DFT results

GeC3O8 (space group C2), +1.5% biaxial strain in the (001) plane
functional: GLLB-SC
hole mass (harmonic mean over directions): 2.356 m_e

TiPdSi2 (space group Pmc21, no. 26), (100)-plane biaxial strain: -0.5%
functional: LDA (VWN)
density of states within about 0.2 eV of the Fermi level: 0.444 states/eV per atom

La3Sc2P5 (space group C2/m, no. 12), under 6 GPa pressure
functional: GGA-PBEsol
volume: 21.7 Å³/atom

CdSnO3 (space group R32, no. 155), (11-20)-plane biaxial strain: -3%
functional: GGA-PBE
remark: doubtful
hole mass (harmonic mean over directions): 1.333 m_e
energy relative to the unstrained cell: 15.23 meV/atom

HfGeO4 (space group I41/a)
functional: r²SCAN
theoretical smallest direct gap: 5.141 eV

MgZn4S5 (space group I-4, no. 82)
functional: PBEsol+D3(BJ)
remark: doubtful: it includes the strain energy of another functional's geometry
energy of formation: -0.99 eV/atom

KCrAs2S7 (space group C2), +2.4% biaxial strain in the (001) plane
functional: GGA-PBEsol
largest spin moment on one atom: 2.686 μB
energy relative to the unstrained cell: 4.967 meV/atom
mean in-plane stress, positive in tension: 1.375 GPa

WMoGe2Si2 (space group Amm2, no. 38), (001) biaxial strain, ε_∥ = +3%, ε_⊥ = 0
functional: r²SCAN
mean distance to the nearest neighbour: 2.623 Å
shortest distance from Ge to its first shell of neighbours: 2.601 Å
longest distance from Ge to its first shell of neighbours: 2.759 Å

Li7VAs4 (space group C2/c, no. 15), strained +2.4% in shear between [100] and [010]
functional: GGA-PBEsol
energy relative to the unstrained cell: 0.855 meV/atom
shear stress: 0.646 GPa

IrPt7Si8 (space group Pm, no. 6)
functional: GGA-PBE
energy of formation: -0.69 eV/atom

Mg3Li2Au (space group P-3m1)
functional: RPBE
density of states within about 0.2 eV of the Fermi level: 0.350 states/eV per atom

KSbS2 (space group C2/c, no. 15)
functional: HSE06@PBE
theoretical band gap: 2.27 eV
lab value: band gap = 1.67 eV (polycrystal, 300 K, database entry flagged as not calculated)

In2PN (space group P3m1, no. 156), under 2 GPa pressure
functional: GGA-PBE
volume: 20.4 Å³/atom

CsCl (space group Pm-3m, no. 221)
functional: GGA-PBE
static permittivity: 10.1
lab value: static permittivity = 7.2 (infrared reflectivity oscillator fit)

HfMoS4 (space group P2/m)
functional: PBE+D3(BJ)
theoretical band gap: 0.00 eV

InAlO3 (space group C2/m)
functional: GGA-PBE
mean distance from the In site to its 4 nearest neighbours: 2.124 Å